Ge2Al2S5 (space group P-3m1)
functional: PET-OMat-S (machine-learned potential)
remark: doubtful: it includes the strain energy of another functional's geometry
formation enthalpy: -0.62 eV/atom

CsTlNb2O7 (space group #123)
functional: DFT-PBEsol
theoretical band gap: 0.00 eV

AuNiO2 (space group P-4m2)
functional: PET-OMat-S (machine-learned potential)
remark: without LO-TO splitting
top zone-centre optical mode: 627 cm-1

TaSiC2 (space group #156)
functional: PET-OMat-S (machine-learned potential)
formation enthalpy: 0.02 eV/atom

ordered Ga0.5In0.5N (space group #115), P = 1.5 GPa
functional: MACE-MPA-0 (machine-learned potential)
remark: without LO-TO splitting
top zone-centre optical mode: 616 cm-1

WTiMoS6, 2D sheet, +0.5% in-plane uniaxial strain perpendicular to the shortest lattice vector
functional: DFT-PBE
CBM depth below vacuum: 5.81 eV

Y2IrNi (space group #225)
functional: DFT-PBE
theoretical band gap: 0.00 eV

MnNiSeTe (space group P3m1)
functional: PET-OMat-S (machine-learned potential)
C44: 19.34 GPa
Poisson's ratio (Hill): 0.392
longitudinal sound speed in the polycrystalline material: 3.797 km/s
aggregate shear-wave velocity VS: 1.602 km/s
elastic-constant Debye temperature TD: 202.9 K

CoAuSn2 (space group #164)
functional: DFT-PBEsol
formation enthalpy: -0.19 eV/atom

SiGe (space group Cm), at 1.5 GPa
functional: GFN1-xTB (tight binding)
cell volume per atom: 22.7 Å³/atom

Ca2P (space group #166), -1.5% biaxial strain parallel to (0001), zero out-of-plane strain
functional: DFT (LDA)
electronic density of states near the Fermi level (within about 0.2 eV): 0.610 states/eV per atom
average Fermi velocity: 2.934 10⁵ m/s
strain energy: 3.562 meV/atom
mean biaxial stress (tension positive): -1.280 GPa

VMoN2 (space group #156), using the NbMoN2 cell parameters
functional: AM05
electronic density of states near the Fermi level (within about 0.2 eV): 0.476 states/eV per atom

NaScPBr (space group R3m)
functional: DFT-PBE
theoretical band gap: 2.10 eV

Pt3Pd2Ni3Si4 (space group Pm), +1.5% uniaxial strain along [001]
functional: DFT-PBE
maximum distance from Si to its first-shell neighbors: 2.788 Å
mean transverse strain ε_trans: -0.543 %

Cd2SeTe (space group P3m1), -1% biaxial strain in the (11-20) plane
functional: DFT (LDA)
remark: doubtful: the gap is so narrow that the bands may be crossed or inverted
theoretical lowest direct bandgap: 0.077 eV

AgIn (space group P-3m1)
functional: DFT-PBE
remark: doubtful: the k-mesh, or the interpolation on it, may be too coarse
electronic density of states near the Fermi level (within about 0.2 eV): 0.411 states/eV per atom
average Fermi velocity: 8.654 10⁵ m/s

SrAl2ZrO6 (space group #121)
functional: DFT-PBEsol
cell volume per atom: 10.1 Å³/atom

demicheleite-(Cl) (BiSCl) (space group Pnma), -1.5% biaxial strain in the (001) plane
functional: PBE+D3(BJ)
ε(0): 31.4

MgCdZnO3 (space group #8), +1.5% biaxial strain parallel to (001), zero out-of-plane strain
functional: DFT-PBEsol
electron effective mass: 0.17 m0

Ru3IrO8 (space group Cmmm)
functional: LAK
formation enthalpy: -1.30 eV/atom

ordered Cs0.75Rb0.25Cl (space group #139)
functional: HSE06@PBE
theoretical band gap: 6.20 eV

CoFeB2 (space group #38)
functional: DFT-PBE
electronic density of states near the Fermi level (within about 0.2 eV): 0.627 states/eV per atom
average Fermi velocity: 2.053 10⁵ m/s
near-EF spin polarization: -29.72 %
maximum site-projected spin moment: 0.973 μB

Al3As2Sb (space group #119), using the Ga3As2Sb cell parameters
functional: PET-MAD-S 1.6 (machine-learned potential)
compression modulus: 64 GPa

Y2O3 (space group #114), +2.4% biaxial strain parallel to (110), zero out-of-plane strain
functional: DFT-PBEsol
theoretical band gap: 3.30 eV
expt.: unstrained Y2O3 (Ia-3): band gap = 5.6 eV (approximate value)

wurtzite GaP, +4.5% biaxial strain parallel to (11-20), zero out-of-plane strain
functional: HSE06@PBE
theoretical lowest direct bandgap: 1.712 eV
expt.: GaP (wurtzite, P63mc): band gap = 2.13 eV (nanostructure, 4 K)

CuIn (space group #166)
functional: r2SCAN+D3(BJ)
remark: doubtful: it includes the strain energy of another functional's geometry
energy difference ΔE with respect to the P3m1 phase: -56.75 meV/atom

zincblende Sn0.5Ge0.5
functional: DFT (r2SCAN)
cell parameter a: 6.128 Å
ρ: 5.523 g/cm^3
average nearest-neighbor distance ⟨dNN⟩: 2.653 Å

AuSbPF (space group #156)
functional: PBEsol+D3(BJ)
electronic density of states near the Fermi level (within about 0.2 eV): 0.532 states/eV per atom
average Fermi velocity: 4.966 10⁵ m/s

Sn3S2Se4 (space group #12)
functional: PBE+D3(BJ)
formation enthalpy: -0.43 eV/atom

Na3Cl2Br (space group #71)
functional: PET-OMat-S+D3(BJ) (machine-learned potential)
lowest q = 0 optical phonon frequency ν_opt (minus sign if imaginary): 85.17 cm-1

Hf3NbSe8 (space group #221), P = 4.5 GPa
functional: DFT (r2SCAN)
remark: doubtful: the average over energy may be far from the value at the Fermi level itself, and can even change the other way
electronic density of states near the Fermi level (within about 0.4 eV): 0.526 states/eV per atom

PtNi2 (space group #139), -0.8% [110] uniaxial strain
functional: DFT-PBE
theoretical band gap: 0.00 eV